Calculated properties

According to DFT-r2SCAN, a (100) film of CaPd2As2 (about 9 Å thick (on the ordered crystal's own axes), with Ge for the outermost As) (remark: doubtful) has a density of states N(E) averaged over approximately EF ± 0.2 eV of 0.519 states/eV per atom.
At the HSE03 level, a 2D sheet of TlH shows a valence band maximum below the vacuum level of 4.14 eV.
According to DFT-PBE, the (001) surface of rocksalt SrS (12.1-Å-thick slab) has a CBM depth below vacuum of 1.98 eV.
At the DFT-PBE level, the (110) surface of tetrataenite (FeNi) (3.6-Å-thick slab) shows a work function φ of 4.58 eV.
According to DFT-PBE, ordered Al0.75Ga0.25P (P-43m, cubic) (remark: doubtful: it includes the strain energy of another functional's geometry) has a ΔEf of -0.61 eV/atom.
At the WC level, a 2D sheet of CdTeMoO6 (P-421m, tetragonal) (1-layer-thick film) shows a CBM depth below vacuum of 4.90 eV.
At the DFT (LDA) level, a (010) film of PtNiSi2 (about 11 Å thick (on the ordered crystal's own axes)) shows a work function φ of 5.08 eV.
At the rSCAN level, the (11-20) surface of Al2PAs (R3m) (11.8 Å film) shows a valence band maximum below the vacuum level of 5.83 eV.
At the DFT (LDA) level, Ge_N (next to 2 In and 4 Sc) in ordered Sc0.75In0.25N (Cmmm, orthorhombic) (1 in every 16 substituted) shows a lattice parameter a of 6.390 Å, a lattice parameter b of 9.177 Å, a unit-cell parameter c of 3.214 Å, an avg. dopant–NN distance (6 neighbors) of 2.457 Å and a volume change per atom of 5.091 %.
At the HSE06@PBE level, Ga substituting for C in CsCNS (Pnma) (1 in 8) (remark: doubtful) shows a calculated widest DOS gap near the Fermi level EF of 2.110 eV.
According to DFT (LDA), the (10-10) surface of Al2Ti4CN (P-3m1, trigonal) (7.8-Å-thick slab) has a density of states N(E) averaged over approximately EF ± 0.2 eV of 0.734 states/eV per atom.
At the DFT-r2SCAN level, the (11-20) surface of AlGaNAs (P3m1, trigonal) (5.4-Å-thick slab) shows a CBM depth below vacuum of 4.47 eV.
At the DFT-PBE level, the (110) surface of Ni2RuSi6 (Immm, orthorhombic) (12.7-Å-thick slab) shows an average nearest-neighbor distance of 2.331 Å, a film thickness (nucleus to nucleus) of 10.74 Å and a minimum distance between any two atoms of 2.304 Å.
At the HSE06@PBE level, the (11-20) surface of akimotoite (MgSiO3) (R-3) (9.4 Å film) shows a valence band maximum below the vacuum level of 8.05 eV.
According to DFT-PBE, Sn4CuAg11 (Pmm2, orthorhombic) has a lattice parameter a of 4.796 Å, a lattice parameter b of 6.057 Å and a unit-cell parameter c of 10.49 Å.
According to PBE+D3(BJ), P substituting for Se (site 1 of 4) in In3GaSe4 (P3m1) (1 in 16) (remark: doubtful: the moment doesn't fit the electron count, so bands are partly filled on this k-mesh) has a net spin magnetisation per cell of 0.556 Bohr magnetons and a maximum site-projected spin moment of 0.055 Bohr magnetons.
According to PET-OMat-S (machine-learned potential), FeAs4 (C2/c) has an isotropic shear modulus μ (Hill approximation) of 62.86 GPa, an E_VRH of 154.6 GPa, a Poisson's ratio from the Hill-averaged bulk and shear moduli of 0.230, a longitudinal acoustic velocity (polycrystalline average) of 5.301 km/s, an aggregate shear-wave velocity VS of 3.139 km/s and a Debye temperature ΘD from the average sound velocity of 391.3 K.
According to MEAM (force field), the (111) surface of Ti2Ni (Fm-3m, cubic) (13.5-Å-thick slab) has a surface energy γ of 2.41 J/m².
According to DFT-HSE06, a 2D sheet of BP (P63/mmc, hexagonal) (2-layer slab) has a CBM depth below vacuum of 4.69 eV.
At the DFT-HSE06 level, neutral Si_Ge (next to 2 Ge and 2 Si) in Ge2Si (Imma, orthorhombic) (supercell of 30 atoms) shows a calculated widest DOS gap near the Fermi level EF of 1.009 eV and a calculated HOMO-LUMO gap of 1.009 eV.
According to WC, β-CoAl (remark: doubtful) has a density of states N(E) averaged over approximately EF ± 0.4 eV of 0.423 states/eV per atom.
According to DFT-r2SCAN, the (11-20) surface of CoRh (P-6m2, hexagonal) (7.9-Å-thick slab) (remark: doubtful: it includes the strain energy of another functional's geometry) has a surface energy γ of 2.32 J/m².
At the HSEsol level, ordered Hf0.5Ti0.5Se2 (Pc, monoclinic) (remark: doubtful: the step to a band edge, which was taken from another method's bands, may not hold here) shows a calculated Eg (direct) of 0.882 eV.
According to r2SCAN+SOC, a (110) slab of NiTiGe2 (around 10 Å in thickness, indices relative to the ordered structure's axes, outermost Ni exchanged for Pt) has a work function φ of 4.60 eV.
According to DFT-PBE, a 2D sheet of SbAsN2 has a CBM depth below vacuum of 3.04 eV.
At the DFT-PBEsol level, Bi_Si in CaF2-type CoSi2 (1 in every 16 substituted) (remark: doubtful: it includes the strain energy of another functional's geometry) shows a substitutional energy of 3.22 eV.
According to r2SCAN+rVV10, Ge4S2SeTe (Pm) has a ΔEf of -0.19 eV/atom.
At the MACE-MPA-0 (machine-learned potential) level, CrMo3C2N2 (P-3m1) shows an elastic stiffness constant C44 of 134.4 GPa, a Poisson's ratio from the Hill-averaged bulk and shear moduli of 0.317, a longitudinal acoustic velocity (polycrystalline average) of 8.452 km/s, an aggregate shear-wave velocity VS of 4.378 km/s and a Debye temperature ΘD from the average sound velocity of 685.0 K.
At the PBE+D3(BJ) level, a 2D sheet of BiSbSe2Te (R3m, rhombohedral) (1-layer-thick film) shows a CBM depth below vacuum of 4.66 eV.
At the DFT-PBE level, TlBiTe2 (R-3m) shows a ΔEf of -0.31 eV/atom.
At the DFT-PBEsol level, the (001) surface of Al2Ti (Cmcm, orthorhombic) (9.4-Å-thick slab) shows a work function φ of 4.23 eV.
As measured, HfSi (Pnma) has a = 6.889, b = 3.772, c = 5.223 Å (diffraction, on the paper's own axes) and a density of 10.28 g/cm³ (X-ray). According to DFT-PBEsol, FeB-type HfSi (Pnma) has a lattice parameter a of 6.838 Å, a lattice parameter b of 3.766 Å, a unit-cell parameter c of 5.212 Å, a volumetric mass density of 10.22 g cm⁻³, an average nearest-neighbor distance of 2.573 Å and a minimum distance between any two atoms of 2.455 Å.